Formula & Space group & System & expt. & Method & Bulk modulus K [GPa] \\
\hline
wurtzite gallium antimonide & P6₃mc & - & GaSb (F-43m): bulk modulus = 57.4 GPa (single crystal, 302 K, from single-crystal elastic constants) & PET-OMat-S (machine-learned potential) & 44 \\
niobium arsenide & I4₁md & constrained to the NbP lattice & NbAs (tetragonal, I41md): bulk modulus = 179.6 GPa (powder, 300 K, high-pressure XRD) & AM05 & 275 \\
SiC₃ & P-4m2 & - & - & PET-OMat-S (machine-learned potential) & 264 \\
BAlAsN & P3m1 & - & - & PBEsol & 153 \\
rock-salt HfN & Fm-3m & - & bulk modulus = 306 GPa (rock salt) & PBE & 270 \\
In₃PAsSb & P3m1 & - & - & PET-OMat-S (machine-learned potential) & 44 \\
HfNb₅N₆ & C2/m & - & - & MACE-MPA-0 (machine-learned potential) & 288 \\
CdBe3SeTe3 & Pmm2 & - & - & MACE-MPA-0 (machine-learned potential) & 62 \\
TiGeO₄ & Cmmm & - & - & rigid-ion Morse (force field) & 253 \\
ReNb & Pm-3m & at a pressure of 4 GPa & - & PET-OMat-S (machine-learned potential) & 277 \\
Pb3Zn2SeTe4 & C2/m & - & - & PET-MAD-S 1.6 (machine-learned potential) & 25 \\
WNb3 & P2/m & - & - & PBEsol & 215 \\
CaSrSn₂O₆ & Pmm2 & - & - & MACE-MPA-0 (machine-learned potential) & 130 \\
Cd₃MgSe₃Te & P3m1 & - & - & PET-OMAD-S (machine-learned potential) & 46 \\
Ti4CP & I-4m2 & - & - & SevenNet-l3i5 (machine-learned potential) & 94 \\
ZrZn₃ & Pm-3m & constrained to the TiZn₃ lattice & - & PBEsol & 176 \\